crystal & symmetry & case & experiment & method & remark & result \\
\hline
monoclinic AlGa$_{2}$InO$_{8}$Zn$_{2}$ & Pm, #6 & - & - & PBEsol & - & electron effective mass m* 0.22 m_0 \\
hexagonal C$_{6}$In & P6/mmm, #191 & - & - & LDA & doubtful: it includes the strain energy of another functional's geometry & enthalpy of formation 0.23 eV atom⁻¹ \\
trigonal Cd$_{3}$S$_{4}$Zn & P3m1, #156 & biaxially strained by +1.2% in the (0001) plane & - & HSE06@PBE & - & theoretical smallest direct gap 2.375 eV \\
BN & P-6m2 & -1.5% biaxial strain in the (0001) plane & unstrained BN (phase not stated): density 2.25 g/cm³ (300 K); unstrained BN (α-BN, graphite type, P-6m2): a = 2.504, c = 6.674 Å & rev-vdW-DF2 & - & lattice parameter a 2.473 Å; lattice constant c 6.472 Å; calculated density 2.405 g cm⁻³; mean nearest-neighbour distance 1.428 Å; shortest bond length from B to its first coordination sphere 1.428 Å; distance from boron to the furthest atom in its first coordination sphere 1.428 Å \\
monoclinic AsGa$_{4}$PSb$_{2}$ & Pm, #6 & uniaxially strained by +2.4% along [100], zero transverse strain & - & PBEsol & - & E$_{strain}$ 3.789 meV per atom; uniaxial stress σ (positive in tension) 2.063 GPa \\
cubic NiV$_{2}$ & Fm$\bar{3}$m, #225 & under 3 GPa & - & LDA & - & average volume per atom 13.4 Å3/atom \\
GeSi9 & I-4 & - & - & GW (G0W0@PBE) & - & theoretical smallest direct gap 1.687 eV \\
tetragonal AlC$_{2}$MgNi$_{6}$ & P4/mmm, #123 & - & - & LDA & - & electronic density of states near the Fermi level (within about 0.2 eV) 0.552 states/eV per atom \\
Pb2ZrSnO6 & R3m & - & - & MACE-MPA-0 (machine-learned potential) & - & lowest optical phonon frequency at Γ (imaginary shown as negative) -84.36 cm-1 \\
SnCdSe2 & - & sheet, on the lattice of SnGeSe2 & - & HSE06 & doubtful: the step to a band edge, which was taken from another method's bands, may not hold here & theoretical bandgap 0.32 eV \\
trigonal Mo$_{2}$S$_{3}$Se & P3m1, #156 & uniaxially strained by +3.6% along [1$\bar{1}$00], zero transverse strain & - & PET-MAD-S 1.6+D3(BJ) (machine-learned potential) & - & E$_{strain}$ 14.58 meV per atom; uniaxial stress σ (positive in tension) 6.768 GPa \\
trigonal HfN$_{2}$Nb & P3m1, #156 & - & - & MACE-MPA-0 (machine-learned potential) & doubtful: it relaxed to a cell whose proportions differ from the given one's by over 8% & lowest optical phonon frequency at Γ (imaginary shown as negative) 71.54 cm-1 \\
TaSbO5 & Amm2 & - & - & PBE & - & average volume per atom 14.4 Å3/atom \\
YTaO4 & P-4m2 & - & YTaO4 (M' monoclinic, P2/c): formation enthalpy -2067 kJ/mol (powder, 298 K, oxide melt solution calorimetry with literature oxide enthalpies) & r2SCAN & doubtful: it includes the strain energy of another functional's geometry & enthalpy of formation -3.36 eV atom⁻¹ \\
CuMnSb & I-4m2 & -1% biaxial strain in the (100) plane & - & PBE & - & lattice constant c 5.993 Å; calculated density 7.150 g cm⁻³; mean nearest-neighbour distance 2.618 Å; shortest bond length from Cu to its first coordination sphere 2.618 Å; distance from copper to the furthest atom in its first coordination sphere 2.636 Å; (100) out-of-plane strain 0.824 % \\
monoclinic Ga$_{3}$Ir$_{2}$La$_{2}$Sb$_{3}$ & Cm, #8 & - & - & PET-MAD-S 1.6 (machine-learned potential) & - & incompressibility 85 GPa \\